## ordered Ge0.5Si0.5O2 (P2_1, #4)
MACE-MPA-0 (machine-learned potential) results
V/N: 15.9 Å³ per atom

## SnGeO4 (Cmmm), (100) surface, 9.8 Å film
PBE0@PBE results
E_vac − E_VBM: 9.50 eV

## Th2SiGeO8 (I-4m2, #119), neutral point defect V_Si, 48-atom cell, from the pure elements
MACE-MPA-0+D3(BJ) (machine-learned potential) results
formation energy: 14.72 eV

## wurtzite GaP (P6_3mc, #186), (10-10) surface plane, 6.7 Å film
HSE06@PBE results
computed lowest direct band-gap energy E_dir: 2.369 eV
lab value: GaP (wurtzite, P63mc): band gap 2.13 eV (nanostructure, 4 K)

## Fe6PtAu (P4/mmm, #123), neutral point defect V_Fe (next to 8 Fe and 4 Pt), 32-atom cell, from the pure elements
PET-OMat-S (machine-learned potential) results
formation energy: 1.45 eV

## CuSnO2 (P4mm)
rev-vdW-DF2 results
V/N: 16.1 Å³ per atom

## ordered Si1.5Ge1.5N4 (R-3m, #166)
DFT-PBEsol results
compression modulus: 272 GPa

## MnS (I-4m2, #119), point defect Zn_Mn, 1 in 16
DFT-HSE06 results
computed widest gap in the density of states around EF: 3.336 eV
computed ε(lowest unoccupied) − ε(highest occupied): 3.336 eV
total spin moment ms of the cell: 5 Bohr magnetons
highest spin magnetic moment among all atomic sites: 4.255 Bohr magnetons

## CrSiTe3 (R-3)
DFT-HSE06 results
computed band gap Eg: 0.84 eV
lab value: band gap 0.4 eV (layered rhombohedral R-3, single crystal, 300 K, UV-visible absorption)

## ordered Hf0.5Zr0.5O2 (Pmmn, #59)
HSE06@PBE results
computed lowest direct band-gap energy E_dir: 6.236 eV

## InAlTe3 (R-3, #148), point defect Sn_Al, 1 in 6
DFT-PBEsol results
density of states within about 0.4 eV of the Fermi energy: 0.165 states/eV per atom

## ZrSnS4 (P-3m1, #164), point defect Nb_Zr, 16.7% Nb
PBE+D3(BJ) results
unit-cell parameter a: 3.622 Å
length of lattice vector c: 23.02 Å
average distance from the dopant site to its 6 nearest neighbors: 2.496 Å
per-atom volume change ΔV/V0: -1.531 %

## Sc3InGa2N6 (Cm, #8)
DFT-r2SCAN results
unit-cell parameter a: 16.17 Å
b-axis length: 3.150 Å
length of lattice vector c: 5.466 Å
D_calc: 5.984 g/cm³
nearest-neighbor distance averaged over all atoms: 2.182 Å
conventional unit cell angle β: 109.4 degrees

## ordered Al1.5Ga0.5O3 (Cm, #8)
DFT-PBE results
alloy formation enthalpy from the C2/m parent compounds Ga2O3 and Al2O3: 13.91 meV atom⁻¹

## ScNbS4 (P2/m), sheet, 3 layers
optB88-vdW results
energy of cleavage: 0.48 J/m^2

## rhombohedral CrCl3 (R-3, #148), neutral point defect V_Cr, 32-atom cell, Cr-rich
DFT (LDA) results
remark: doubtful: it includes the strain energy of another functional's geometry
formation energy: 4.80 eV

## TiTaC (R3m, #160), (11-20) surface plane, 4.6 Å film
DFT-PBEsol results
work function φ: 3.48 eV

## MnFePtNi5 (Immm, #71), point defect Au_Pt, 1 in 4
DFT-PBEsol results
substitutional energy: 0.91 eV

## Sb2STe2 (R3m, #160), 2D sheet, 3 layers
r²SCAN+rVV10 results
remark: doubtful
work function φ: 5.80 eV
lab value: Sb2STe2 (R-3m): work function 5 eV (single crystal, (0001) face, two-photon photoemission)

## Hf2PtNiGe2 (P-4m2), Au substituting for Ni, 1 in 4
optB88-vdW results
remark: doubtful: it includes the strain energy of another functional's geometry
substitutional energy: 1.29 eV

## TiTaSi4 (Amm2, #38)
PET-OMAD-S (machine-learned potential) results
E_form: -0.55 eV per atom

## Ti2Ni2GeSi (Pmn21)
DFT-r2SCAN results
density of states within about 0.4 eV of the Fermi energy: 0.503 states/eV per atom

## SnSi2 (F222, #22), point defect As_Si (next to 4 Si), under +1.6% of biaxial strain in the (110) plane, 1 in 20
DFT (LDA) results
computed ε(lowest unoccupied) − ε(highest occupied): 0.000 eV

## Ti2V2CN (C2/m, #12), (100) surface plane, 10.2 Å film
optB88-vdW results
density of states within about 0.2 eV of the Fermi energy: 0.768 states/eV per atom
degree of spin polarisation around EF: 6.82 %
highest spin magnetic moment among all atomic sites: 1.083 Bohr magnetons

## MoSSe (Cm, #8), 2D sheet, 2 layers
GLLB-SC results
computed band gap Eg: 1.66 eV
lab value: MoSSe (P3m1): band gap 1.96 eV (film, 1 layer, 13 K, scanning tunnelling spectroscopy)

## zinc-blende AlAs (F-43m, #216), (110) surface plane, 4.1 Å film
PBEsol+D3(BJ) results
E_vac − E_VBM: 5.60 eV
lab value: AlAs (F-43m): ionisation energy 6 eV

## ordered Ta3Sn0.5Ge0.5 (Pm-3, #200), point defect As_Ge, 1 in 4
DFT-PBE results
remark: doubtful
density of states within about 0.4 eV of the Fermi energy: 0.824 states/eV per atom

## NbRu3 (P4/mmm, #123), under -1.6% of biaxial strain in the (001) plane
DFT-r2SCAN results
density of states within about 0.4 eV of the Fermi energy: 1.032 states/eV per atom

## lautite (CuAsS), (010) surface plane, 5.6 Å film
WC results
remark: doubtful: it includes the strain energy of another functional's geometry
surface energy: 0.47 J/m^2

## YCl (R-3m), sheet, 1 layer
r²SCAN+D3(BJ) results
density of states within about 0.2 eV of the Fermi energy: 1.803 states/eV per atom

## TiRu2NbO8 (Cmm2, #35)
DFT-PBEsol results
density of states within about 0.4 eV of the Fermi energy: 0.378 states/eV per atom

## Mg2HgZn2Te5 (R3m), (11-20) surface, 6.8 Å film
PET-OMat-S (machine-learned potential) results
surface energy: 0.23 J/m^2